Computed values

## GaHfO$_5$Sc in P$\bar{1}$
r2SCAN+rVV10 results
formation energy from the elements: -3.32 eV atom⁻¹

## Th3P2N2 in R-3m
r2SCAN results
fully quasi-harmonic mean linear thermal expansivity at T = 300 K computed with r2SCAN: 6.7 ppm/K
fraction of the positive contribution to thermal expansion canceled by modes with negative Grüneisen parameters at 300 K (r2SCAN): 0.00 %

## ordered Mg$_{0.75}$Zn$_{0.25}$O in I4/mmm
diffusion Monte Carlo on cohesion (with LDA's fixed nodes) results
cohesive energy E$_{coh}$ from diffusion quantum Monte Carlo: 4.74 eV atom⁻¹

## FGeNbO$_3$ in P2$_1$/c
HSE06 results
theoretical lowest direct bandgap: 3.69 eV
density ρ: 4.50 g/cc
energy relative to the most stable decomposition products: 98 meV atom⁻¹

## Pb$_2$Ra$_5$Te$_4$ in I4/mmm
optB86b-vdW results
volume per atom: 44.4 Å3/atom

## As$_4$Nb$_2$Sr$_3$ in P2$_1$/c
r2SCAN results
magnetic moment per atom: 0.00 μB per atom

## Mn2GaC in R-3m
r2SCAN results
volume per atom: 11.3 Å3/atom

## AuFSSr in Cmme
HSE06 results
theoretical lowest direct bandgap: 1.93 eV

## Ba3TiN3 in P63/m
r2SCAN results
remark: the magnetic order is undecided
site magnetic moment (max.): 0.14 μ_B
magnetisation μ$_{0M}$: 0.03 T
absolute value of the spin polarization at E$_F$: 31 %

## ScW2Ge in C2/m, No. 12
r2SCAN results
formation energy from the elements: -0.38 eV atom⁻¹

## CaO$_6$RuScSr in P2$_1$
r2SCAN results
site magnetic moment (max.): 1.54 μ_B
magnetisation μ$_{0M}$: 0.00 T
min(E$_{non}$-FM) − E$_{FM}$: -47 meV per magnetic atom

## Al$_3$B$_6$BeH$_3$O$_{16}$ in R3m
r2SCAN results
shear modulus μ: 163 GPa
tensile modulus: 391 GPa

## Ge$_2$Se$_4$Ta in P$\bar{6}$m2
r2SCAN+rVV10 results
formation energy from the elements: -0.48 eV atom⁻¹

## C$_2$Cr$_2$GaTi in P6$_3$/mmc
r2SCAN results
site magnetic moment (max.): 1.87 μ_B
magnetisation μ$_{0M}$: 0.00 T
absolute value of the spin polarization at E$_F$: 0.00 %
min(E$_{non}$-FM) − E$_{FM}$: -22 meV per magnetic atom

## Co$_3$Pt in Pmmn, double counting: fixed, bands: r2scan, kelvin: 600
r2SCAN+DMFT at 600 K with a fixed double counting, paramagnetic results
charge gap of the paramagnetic DMFT solution: 0.0 eV
max. long-lived local moment m$_z$ (DMFT, PM phase): 0.80 μ_B
largest equal-time local moment ⟨m_z²⟩^(1/2) from dynamical mean-field theory (DMFT): 1.62 μ_B

## NaNi$_4$O$_8$ in Cmcm
r2SCAN results
density ρ: 4.16 g/cc
energy relative to the most stable decomposition products: 4 meV atom⁻¹
cohesive energy per atom: 4.37 eV atom⁻¹

## ZnMo2O7 in P1
r2SCAN results
formation energy from the elements: -1.96 eV atom⁻¹

## Cu3O2(BO3) in P21/c, No. 14
r2SCAN+U results
density ρ: 5.19 g/cc
energy relative to the most stable decomposition products: 46 meV atom⁻¹

## B$_2$CoCr$_3$ in Fmm2
r2SCAN results
remark: the magnetic order is undecided
magnetic moment per atom: 0.00 μB per atom

## Ag$_4$Ca$_3$Si$_3$ in Cm
r2SCAN results
density ρ: 5.21 g/cc
cohesive energy per atom: 3.55 eV atom⁻¹
total DOS at the Fermi energy: 0.217 per eV per atom

## C14 Fe$_2$Sc in P6$_3$/mmc
r2SCAN results
volume per atom: 14.6 Å3/atom
experiment: Fe2Sc (Fd-3m): volume = 14.53 Å³/atom (diffraction)

## CrCl2 in P21/c
HSE06 results
theoretical bandgap energy: 2.21 eV

## Ba$_2$Sn$_2$Te in R$\bar{3}$m
r2SCAN results
volume per atom: 38.9 Å3/atom

## Ga$_3$O$_6$V in C2/c
r2SCAN+U results
density ρ: 5.56 g/cc
energy relative to the most stable decomposition products: 1 meV atom⁻¹

## CuHfNiO$_4$ in P1
r2SCAN+U results
density ρ: 7.86 g/cc
energy relative to the most stable decomposition products: 129 meV atom⁻¹

## wolframite-type O$_4$ScTa
r2SCAN results
shear modulus μ: 79 GPa
tensile modulus: 209 GPa

## CoAlCrBSe6 in P-1
r2SCAN+rVV10 results
remark: the magnetic order is undecided
site magnetic moment (max.): 2.99 μ_B
magnetisation μ$_{0M}$: 0.17 T
absolute value of the spin polarization at E$_F$: 23 %
min(E$_{non}$-FM) − E$_{FM}$: 4 meV per magnetic atom

## Cu$_2$V$_3$ in Fmmm
r2SCAN results
formation energy from the elements: 0.02 eV atom⁻¹

## C$_2$MnO$_6$Sr in R$\bar{3}$
r2SCAN+U results
site magnetic moment (max.): 4.29 μ_B
magnetisation μ$_{0M}$: 0.00 T
min(E$_{non}$-FM) − E$_{FM}$: -4 meV per magnetic atom

## O$_{10}$Rh$_3$V$_2$ in P4$_2$/mnm, double counting: following, bands: pbesol, kelvin: 600
PBEsol+DMFT at 600 K results
magnetic-ion character at the poorer band edge in DMFT, set to 0 if gapless or if a wide band determines the gap: 0.00 %

## NbO$_5$P in Pnma
HSE06 results
theoretical lowest direct bandgap: 4.91 eV

## 1T-MnO$_2$
r2SCAN+U results
magnetic moment per atom: 1.00 μB per atom